Calculated properties

An interstitial Li atom (Li$_{i}$) in Ag2 Se1 Sn1 Te2 (space group Cmc2$_{1}$) was studied in the study of a defect (r²SCAN+rVV10, against HSE06's band edges), where its defect formation energy at mid-gap under the most favorable growth conditions equals 0.59 eV and its midgap interstitial formation energy E$_{form}$ relative to the elemental phase equals -1.44 eV.
An interstitial Ni atom (Ni$_{i}$) in ordered In$_{0.125}$Ga$_{0.875}$Sb (space group F$\bar{4}$3m) was studied in the study of a defect (r²SCAN+rVV10, against HSE06's band edges), where its defect formation energy at mid-gap under the most favorable growth conditions equals 1.90 eV and its midgap interstitial formation energy E$_{form}$ relative to the elemental phase equals 1.36 eV.
Ba3W2O9 (space group R-3m) was studied in DD-r²SCANH with spin-orbit coupling, where its difference between the lowest direct and fundamental band gaps (E$_{dir}$ − E$_{g}$) in DD-r2SCANH equals 0.00 eV.
The (130) face of BaCuScTe$_{3}$ (barium copper scandium telluride) (space group Cmcm) was studied in r2SCAN, where its IP equals 4.12 eV.
As measured, FePd3 (Pm-3m) has an ordered moment of 3.1 μB (ordered, for Fe) and a saturation moment per atom of 1.1 μB (magnetic induction). L12 FePd$_{3}$ was studied in r2SCAN, where its max. atomic moment equals 3.57 μB, its saturation magnetisation μ_0M_s equals 0.90 T, its absolute value of the spin polarization at E$_{F}$ equals 48 % and its ferromagnetic stabilization energy relative to the lowest competing magnetic order equals 87 meV per magnetic atom.
In on Hf's site in Hf3TiO8 (space group I-42m) was studied in the study of a defect (r²SCAN, along one configuration coordinate), where its FWHM of the defect emission band at 300 K equals 0.79 eV and its Huang-Rhys factor of the defect equals 35.4.
the Ba4 C4 F2 Mg1 N8 (100) surface (space group P2$_{1}$/c) was studied in r2SCAN, where its E$_{surf}$ equals 0.57 J/m2.
MnCrF$_{5}$ (manganese chromium fluoride) (space group C2/c) was studied in r²SCAN+U (remark: the magnetic order is undecided), where its max. atomic moment equals 4.18 μB, its saturation magnetisation μ_0M_s equals 1.03 T and its ferromagnetic stabilization energy relative to the lowest competing magnetic order equals 0.0 meV per magnetic atom.
Within r²SCAN+rVV10, the (100) face of lead polonide (PbPo) (space group Fm$\bar{3}$m) is found to have a depth of the conduction band minimum below the vacuum level in semilocal DFT of 4.19 eV and a semilocal IP of 4.77 eV.
Experimentally, YSeF (P21/m) has a volume of 21.41 Å³/atom (diffraction). yttrium fluoroselenide (YSeF) (space group P2$_{1}$/m) was studied in r²SCAN+rVV10, where its average volume per atom equals 21.2 Å³/atom.
Within r2SCAN, Ba2 I1 In1 O3 (space group P4/nmm) is found to have a magnetic moment of 0.00 μB/atom.
RbEr$_{2}$Cu$_{3}$Se$_{5}$ (rubidium erbium copper selenide) (space group Cmcm) was studied in r2SCAN, where its ρ equals 6.68 g/cm3 and its E$_{compound}$ − E$_{competing}$ phases equals 1 meV atom⁻¹.
An interstitial P atom (P$_{i}$) in Pt$_{5}$Ge (platinum germanide) (space group C2/m) was studied in r2SCAN, where its P–host binding energy for a single guest atom equals -0.22 eV, its relaxation volume of one P interstitial equals 22.1 Å^3 and its change in total magnetization of the cell upon insertion of one P atom equals 0.00 μB.
La3 O3 Sb1 (space group C2/m) was studied in r2SCAN, where its E$_{form}$ equals -3.09 eV atom⁻¹.
thorium oxysulfide (ThOS) (space group P4/nmm) was studied in an optimally tuned hybrid (PBE-based), where its tuned percentage of short-range HF exchange equals 28.9 % and its spread of the WF selected for tuning equals 2.40 Å².
Within r2SCAN, CaPt2Zn4 (space group P42/mnm) is found to have an E$_{form}$ of -0.65 eV atom⁻¹.
As1 S1 Ti2 (space group P$\bar{6}$m2) was studied in r2SCAN, where its E$_{form}$ equals -1.28 eV atom⁻¹.
Heusler Pd$_{2}$TiIn was studied in r²SCAN+rVV10, where its bulk modulus B equals 165 GPa.
Within r2SCAN, intermetallic Rh$_{2}$Sn$_{3}$ (space group P6$_{3}$/mmc) is found to have a magnetic moment of 0.00 μB/atom.
Hf$_{3}$Zr$_{2}$Ge$_{3}$ (hafnium zirconium germanide) (space group Cmcm) was studied in r2SCAN, where its ρ equals 10.06 g/cm3, its E$_{compound}$ − E$_{competing}$ phases equals 13 meV atom⁻¹, its E$_{coh}$ equals 6.06 eV atom⁻¹ and its DOS at the Fermi level equals 0.43 per eV per atom.
calcium-ferrite-type CaGa2O4 (space group Pnma) was studied in the study of doping limits (r²SCAN, against HSE06's band edges), where its p-type doping limit relative to the valence band maximum equals 1.24 eV and its upper limit of the Fermi level under n-type doping, measured down from the CBM equals 1.16 eV.
Within r²SCAN+rVV10, the intermetallic Ag$_{5}$Ga (13$\bar{1}$) surface (space group C2/m) is found to have a work function Φ of 4.66 eV.
Within a search for hops corrected in HSE06 (with a learned potential, which alone relaxed some or all structures), Al$_{2}$MoO$_{6}$ (aluminum molybdenum oxide) (space group P4$_{2}$/mnm) (ion: O, by: vacancy, directions: 3) is found to have a V_O diffusion barrier E$_{mig}$ for transport in all three directions at the HSE06 level of 1.60 eV.
In experiments on MoO3 (orthorhombic alpha-MoO3, Pnma), the smallest direct gap is 3.2 eV (nanostructure, diffuse reflectance spectroscopy). beta′-MoO3 (space group P21/c) (start: r²SCAN) was studied in G₀W₀@r²SCAN, where its lowest direct QP gap from one-shot GW starting from r2SCAN equals 3.08 eV and its lowest direct bandgap relative to the fundamental bandgap (one-shot GW from r2SCAN) equals 0.00 eV.